Ba1 Ca1 Ga2 Zn2 (P-3m1, no. 164) by PET-OMat-S (machine-learned potential) -> Voigt–Reuss–Hill shear modulus 20.68 GPa, Young's modulus E in the Hill approximation 52.29 GPa, C11 80.25 GPa, C12 23.25 GPa, C13 17.98 GPa, C33 58.49 GPa
Cu1 Ga1 O6 W2 (R3, no. 146) by r²SCAN -> heat of formation -1.59 eV/atom
C49 TiSi2 (Cmcm) by PBEsol+DMFT -> maximum PM-phase persistent d-shell moment 0.087 μB, largest instantaneous d-shell magnetic moment 1.633 μB, quasiparticle mass renormalization 1.101
Mn1 O4 W1 (P-1, no. 2), on the lattice of CuWO4 by r²SCAN -> avg. NN distance r_NN 1.858 angstrom, average nearest-neighbor distance at the 4-coordinate Mn site 2.045 angstrom
Pt5 Zn3 (R-3m, no. 166) by MS0 -> average volume per atom 14.2 Å³ per atom
Mg2Cd2STe3 (Cm) by GGA-PBEsol (remark: without LO-TO splitting) -> highest-frequency Γ mode without LO–TO splitting 288 cm^-1
Cs5 Cu1 O2 Te1 (P4/mmm, no. 123), at 0.5 GPa by GGA-PBEsol -> average volume per atom 35.4 Å³ per atom
HfNb2AlC4 (Pmmm) by GGA-PBEsol -> near-Fermi-level density of states (DOS, window half-width ≈ 0.2 eV) 0.245 states/eV per atom, Voigt–Reuss–Hill shear modulus 178.6 GPa, Young's modulus E in the Hill approximation 439.9 GPa, isotropic Poisson ratio (VRH) 0.231, longitudinal sound velocity v_l (polycrystalline) 7.843 km/s, polycrystalline shear wave velocity 4.637 km/s
Na2 O6 Te1 Ti1 (R3, no. 146), -0.8% biaxial strain in the (0001) plane by MACE-MPA-0 (machine-learned potential) -> average volume per atom 12.8 Å³ per atom
La1 Lu1 Nb2 O8 (I-4, no. 82) by GGA-PBEsol -> average volume per atom 12.7 Å³ per atom
C1 Ge2 N1 Zr4 (P-3m1, no. 164) by PET-OMat-S (machine-learned potential) -> average volume per atom 16.3 Å³ per atom
Pd (Fm-3m), +0.8% uniaxial strain along [111] by GFN1-xTB (tight binding) -> average volume per atom 15.8 Å³ per atom [expt.: unstrained Pd (Fm-3m): volume 14.75 Å³/atom (diffraction)]
NbS2 (P63/mmc) by HSE06+D3(BJ) -> heat of formation -1.25 eV/atom [expt.: NbS2 (phase not stated): formation enthalpy -356 kJ/mol (298.15 K)]
TiZrV2Si2 (I4mm) by r²SCAN -> lowest optical phonon frequency at Γ (imaginary shown as negative) 162.7 cm^-1
Co1 Ti5 (P4/mmm, no. 123) by GGA-PBEsol -> near-Fermi-level density of states (DOS, window half-width ≈ 0.2 eV) 1.203 states/eV per atom, degree of spin polarisation around E_F -2.30 %, Voigt–Reuss–Hill shear modulus 50.15 GPa, Young's modulus E in the Hill approximation 133.6 GPa, C11 219.1 GPa, C12 85.35 GPa
D019 Mn3Ge, -2.4% biaxial strain in the (11-20) plane by GGA-PBEsol -> magnetic moment 1.04 μ_B/atom [expt.: unstrained Mn3Ge (D0_22, I4/mmm): saturation moment per atom 0.23 μB (298 K, composition Mn3.4Ge)]
As2 Ni2 Sr1 (I4/mmm, no. 139), +3% biaxial strain in the (100) plane by GGA-PBEsol (remark: without LO-TO splitting) -> highest-frequency Γ mode without LO–TO splitting 243 cm^-1
Al2 Cd1 Se4 (I-42m, no. 121) by HSE -> theoretical bandgap energy 2.70 eV [expt.: Al2 Cd1 Se4 (I-4): band gap 2.95 eV (single crystal, 295 K, transmittance and reflectance)]
Nb5Pb (Cmmm) by GGA-PBEsol (remark: without LO-TO splitting) -> highest-frequency Γ mode without LO–TO splitting 236 cm^-1
Al3 Cu2 Ni1 (Cmmm, no. 65) by SCAN -> near-Fermi-level density of states (DOS, window half-width ≈ 0.2 eV) 0.202 states/eV per atom
Au1 V2 (C2/m, no. 12), -2.4% uniaxial strain along [001] by WC -> near-Fermi-level density of states (DOS, window half-width ≈ 0.2 eV) 1.002 states/eV per atom, strain-induced change in total energy 2.762 meV/atom, uniaxial stress (+ tensile, − compressive) -2.418 GPa
Al1 N3 Y2 (P-3m1, no. 164) by HSE03 -> theoretical bandgap energy 1.24 eV
alpha-AlF3 (R-3c, no. 167) by r²SCAN -> theoretical bandgap energy 9.02 eV [expt.: band gap 11.0 eV (approximate value)]
Hf4 In1 Rh1 (P4/mmm, no. 123) by SG4 -> average volume per atom 19.9 Å³ per atom
FrLiHgTe2 (I-4m2) by r2SCAN+D3(BJ) (remark: doubtful) -> one-third of the trace of the high-frequency dielectric tensor 6.697, directionally averaged long-wavelength refractive index 2.588
Ca2CdSO6 (R-3) by SCAN+rVV10 -> harmonic mean of the directional hole effective masses 2.468 m₀
Ni2In-type SrF2 (P6_3/mmc, no. 194) by r²SCAN -> average volume per atom 14.0 Å³ per atom [expt.: SrF2 (Fm-3m): volume 15.54 Å³/atom (diffraction)]
NaLiAg2HfS4 (P-42m), +2% biaxial strain in the (001) plane by HSE -> theoretical lowest direct bandgap 3.660 eV
F6 Sr1 Zn2 (C2/m, no. 12), +2.4% biaxial strain in the (001) plane by HSE -> theoretical bandgap energy 6.83 eV
Lu1 O4 V1 (P2/c, no. 13) by DD-r2SCANH -> theoretical lowest direct bandgap 3.892 eV [expt.: Lu1 O4 V1 (I41/amd): band gap 3.8 eV (single crystal)]
EuRhSi (P4/nmm) by GGA-PBEsol -> volumetric mass density 7.974 g/cc, avg. NN distance r_NN 2.630 angstrom, a 4.057 angstrom, c 7.160 angstrom, average nearest-neighbor distance at the 14-coordinate Eu site 3.349 angstrom
V5RhAl2 (P-4m2) by MACE-MPA-0 (machine-learned potential) -> B_0 143 GPa